{"formula": "Sr7Pa4MoF44", "sg": "P1", "xc": "HSE06", "calculated least direct gap [eV]": 3.50}
{"formula": "monoclinic yttrium oxide", "xc": "HSE06", "calculated least direct gap [eV]": 5.82, "experimental value": "Y2O3 (Ia-3): band gap = 5.6 eV (approximate value)"}
{"formula": "MoHg7Tl16Te16", "sg": "Cm, no. 8", "xc": "HSE06", "calculated least direct gap [eV]": 1.12}
{"formula": "Al2BiNdO6", "sg": "R3, no. 146", "xc": "HSE06", "remark": "4f levels left out", "calculated least direct gap [eV]": 4.58, "calculated band gap with spin-orbit coupling [eV]": 4.06}
{"formula": "TaNdCa2O6", "sg": "Pc, no. 7", "xc": "HSE06", "remark": "4f levels left out", "calculated least direct gap [eV]": 6.07}
{"formula": "MgH2Se2O8", "sg": "P21/c", "xc": "HSE06", "calculated least direct gap [eV]": 5.79, "calculated band gap with spin-orbit coupling [eV]": 5.79}
{"formula": "Ga2Te2S", "sg": "Imm2, no. 44", "xc": "HSE06", "calculated least direct gap [eV]": 2.43, "calculated band gap with spin-orbit coupling [eV]": 2.02}
{"formula": "Pr2Zr2O7", "sg": "Fd-3m", "xc": "HSE06", "remark": "4f levels left out", "calculated least direct gap [eV]": 5.39}
{"formula": "double perovskite UMgBa2O6", "xc": "HSE06", "calculated least direct gap [eV]": 3.95}
{"formula": "InGeTe3", "sg": "R-3, no. 148", "xc": "HSE06+D3", "calculated least direct gap [eV]": 1.05, "calculated band gap with spin-orbit coupling [eV]": 0.74, "density [g/cm³]": 6.42, "energy above competing phases [meV/atom]": -27}
{"formula": "MgAs2", "sg": "I4_122, no. 98", "xc": "HSE06", "calculated least direct gap [eV]": 1.49}
{"formula": "SnZnSbP", "sg": "Cc, no. 9", "xc": "HSE06", "calculated least direct gap [eV]": 0.88, "density [g/cm³]": 5.21, "energy above competing phases [meV/atom]": 28}
{"formula": "M′-type neodymium tantalate", "xc": "HSE06", "remark": "4f levels left out", "calculated least direct gap [eV]": 5.96}
{"formula": "CuBS2", "sg": "I-42d", "xc": "HSE06", "calculated least direct gap [eV]": 2.77, "experimental value": "band gap = 3.61 eV (powder, UV-Vis diffuse reflectance)"}
{"formula": "CdHgS2", "sg": "P-4m2, no. 115", "xc": "r²SCAN+rVV10", "calculated least direct gap [eV]": 0.60}
{"formula": "LuYO4", "sg": "Cm, no. 8", "xc": "HSE06", "calculated least direct gap [eV]": 5.99, "density [g/cm³]": 7.25, "energy above competing phases [meV/atom]": 40}